First-principles data

Crystal; Space group; Case; Theory; Remark; Result; experimental value
nitratine (NaNO3); -; (11-20)-plane biaxial strain: +0.75%; GGA-PBE; doubtful; direction-averaged hole mass mh (harmonic mean) 7.084 mₑ; -
PbZrO3; Amm2; uniaxial [100] strain of -2.4%; HSEsol; -; computed minimum vertical band gap 3.954 eV; -
GeTi2O6; C2; -; MACE-MPA-0+D3(BJ) (machine-learned potential); without LO-TO splitting; top zone-centre optical mode 872 1/cm; -
RuW2NbO8; Cmmm; at 3 GPa; GGA-PBE; doubtful; DOS near EF (about ±0.4 eV) 0.332 states/eV per atom; -
Ba3Ti2ZrO9; Amm2; -; GGA-PBE; -; effective mass of electrons 0.82 mₑ; -
cubic ZrOS; -; (001)-plane biaxial strain: +2.25%; GGA-PBEsol; -; average volume per atom 15.6 Å3/atom; unstrained ZrOS (P213): volume = 15.40 Å³/atom (diffraction)
As4P3I3; -; freestanding sheet, ε_biax = +1% in plane; GGA-PBE; doubtful; valence band maximum below the vacuum level 5.37 eV; -
Mg3CuO4; Cm; -; GGA-PBEsol; -; mean distance between the copper site and the 5 closest atoms 2.041 angstrom; -
Cd3SSeTe; P3m1; -; PW91; without LO-TO splitting; top zone-centre optical mode 259 1/cm; -
BaSnN3; Pm-3m; at 1.5 GPa; r²SCAN; without LO-TO splitting; top zone-centre optical mode 661 1/cm; -
CdSnSe2; P-4m2; -; MACE-MPA-0 (machine-learned potential); -; formation energy from the elements -0.39 eV per atom; -
GaSc3N4; P4/mmm; -; PET-OMat-S (machine-learned potential); -; "G_Hill 135.1 GPa; Young's modulus (Voigt–Reuss–Hill average) 327.6 GPa; c11 386.3 GPa; c12 57.16 GPa; c13 122.4 GPa; c33 335.2 GPa"; -